First-principles data

YPd2Cu2Ag (Imm2, No. 44) was studied in r²SCAN, where its V/N equals 16.2 Å3/atom.
Within r2SCAN+rVV10, RbAuSe3 (C2/c) is found to have a V/N of 29.6 Å3/atom.
KBBr3 (P21/c, No. 14) was studied in r2SCAN+rVV10, where its V/N equals 27.3 Å3/atom.
Within r²SCAN, BaPt3In4 (P4/mmm, No. 123) is found to have a V/N of 23.4 Å3/atom.
Ni (P63/mmc) was studied in r²SCAN, where its V/N equals 10.6 Å3/atom. Measurements on Ni (Fm-3m) find a volume of 10.94 Å³/atom (diffraction).
Ba2TiSe4 (I4/mmm) was studied in r2SCAN+rVV10, where its V/N equals 28.6 Å3/atom.
Within r2SCAN+U, Cr2GeO4F2 (Pnma, No. 62) is found to have a V/N of 11.0 Å3/atom.
Within r²SCAN, Mg2AuBi (P4/mmm, No. 123) is found to have a V/N of 22.1 Å3/atom.
K2CdZnAs2 (Ibam, No. 72) was studied in r2SCAN+rVV10, where its V/N equals 25.3 Å3/atom.
Within r²SCAN, UOs2 (Fd-3m, No. 227) is found to have a V/N of 17.7 Å3/atom. As measured, it has a volume of 17.68 Å³/atom (diffraction).
Within r²SCAN, Ca3PdAg2 (Cmmm, No. 65) is found to have a V/N of 23.8 Å3/atom.
Within r²SCAN, Pr2Al3Ge4 (Cmce, No. 64) is found to have a V/N of 20.4 Å3/atom.